According to GGA-PBEsol, InAg₂ (P6₃/mmc) has a density of states within about 0.2 eV of the Fermi energy of 0.251 states/eV per atom.
According to LDA, SnZnCdO₄ (Imma) (-3% axial strain in the [100] direction) has an atomic volume of 12.3 Å³ per atom.
At the GGA-PBE level, GaAlSc₂O₆ (R3) ((0001) in-plane biaxial strain of -1.2%) shows a computed Eg^dir of 4.648 eV.
According to revPBE+D3, zinc-blende GaN (+0.8% axial strain in the [001] direction) has a computed Eg^dir of 1.542 eV. As measured, unstrained GaN (zincblende, F-43m) has a band gap of 3.3 eV (0 K, direct).
According to GGA-PBEsol, Ti4GeSi7 (C2) (-3% uniaxial strain along [001]) has a distance from Si to its farthest first-shell neighbor of 3.182 angstrom and an average transverse strain of 0.551 %.
At the PBE+D3(BJ) level, Pt₂Ta₂SSe₇ (Pm) ((001) in-plane biaxial strain of +0.75%) shows an atomic volume of 20.8 Å³ per atom.
According to GGA-PBE, Cu₅Ag₂Co (P3m1) has a cell length a of 2.677 angstrom, a lattice constant c of 17.38 angstrom, a density of 9.116 g/cc, a mean NN distance of 2.581 angstrom, a minimum first-shell coordination distance d_min of Co of 2.537 angstrom and a distance from Co to its farthest first-shell neighbor of 2.777 angstrom.
At the GGA-PBE level, SnSi₃O₈ (P4̄m2) (P = 6 GPa) shows an atomic volume of 18.9 Å³ per atom.
According to GGA-PBEsol, Cs₂Ge₂Cl₃I₃ (P4̄m2) has an enthalpy of formation of -1.32 eV atom⁻¹.
According to GGA-PBE, α-Si₃N₄ (P31c) (remark: doubtful) has an enthalpy of formation of -1.10 eV atom⁻¹. In the lab, it shows a formation enthalpy of -828.7 kJ/mol (powder, 298.15 K, fluorine combustion calorimetry).
According to optB88-vdW, Pt₃SSe₅ (P3m1) ((0001) in-plane biaxial strain of +1%) has a density of states within about 0.2 eV of the Fermi energy of 0.206 states/eV per atom.
At the WC level, rhombohedral Sb (R-3m) (+0.75% biaxial strain in the (0001) plane) (remark: without LO-TO splitting) shows a maximum zone-center phonon frequency (no LO-TO splitting) of 134 cm⁻¹. In experiments on unstrained Sb (rhombohedral beta-phase (grey arsenic type), R-3m), the highest zone-centre phonon is 149.2 cm⁻¹ (Raman spectroscopy).
According to HSEsol, a 2D sheet of TaCrSe₄ (uniaxial ε = +1.6% along the shortest lattice translation) (remark: doubtful: this k-mesh is coarse for a metal) has a vacuum work function of 5.52 eV.
According to PET-OMat-S (machine-learned potential), In3PAs2 (P3m1) has an enthalpy of formation of -0.23 eV atom⁻¹.
According to r²SCAN, GaScY₆N₈ (P2/m) has a computed energy band gap of 0.72 eV.
According to GFN1-xTB (tight binding), Bi8Te9 (R-3m) (+2% biaxial strain in the (0001) plane) has an atomic volume of 31.1 Å³ per atom. When unstrained Bi8Te9 (R-3m) is measured, the volume is 34.02 Å³/atom (diffraction).
At the GGA-PBE level, MnFe2Cu2In (Cmc21) shows an enthalpy of formation of 0.23 eV atom⁻¹.
At the HSE level, InAuTl₂Cl₆ (P3̄m1) shows a computed Eg^dir of 3.528 eV.
According to GGA-PBE, a 2D sheet of Ti₂Se₃S (both in-plane lattice constants changed by +1.5%) has an electron affinity of 5.67 eV.
At the GGA-PBEsol level, Tl₃SbS₃ (R3m) (+1.5% axial strain in the [112̄0] direction) shows a lattice constant c of 7.322 angstrom, a density of 7.331 g/cc, a mean NN distance of 2.685 angstrom, a minimum first-shell coordination distance d_min of Sb of 2.455 angstrom, a distance from Sb to its farthest first-shell neighbor of 2.458 angstrom and an average transverse strain of -0.434 %. As measured, unstrained Tl3SbS3 (R3m) has a = 9.519, c = 7.364 Å (diffraction).
According to GGA-PBEsol, NiCo₅HfGe₆ (Cmm2) (P = 10 GPa) has a density of states within about 0.4 eV of the Fermi energy of 0.670 states/eV per atom, a spin polarisation near the Fermi level of 1.68 % and a max. atomic spin moment ms of 0.120 Bohr magnetons.
According to MACE-MPA-0 (machine-learned potential), AlCuRuNi (F4̄3m) has a lowest ω_opt(Γ) (< 0 if imaginary) of 141.7 cm⁻¹.
At the PET-OMat-S (machine-learned potential) level, Ti₃SrBa₂O₉ (P4/mmm) (-4.5% axial strain in the [100] direction) shows an atomic volume of 12.6 Å³ per atom.
At the PET-OMAD-S (machine-learned potential) level, In3GaAs2Sb2 (P-4m2) (-0.75% biaxial strain in the (001) plane) shows an E_strained − E_unstrained of 0.678 meV atom⁻¹ and an average in-plane stress (tensile positive) of -0.486 GPa.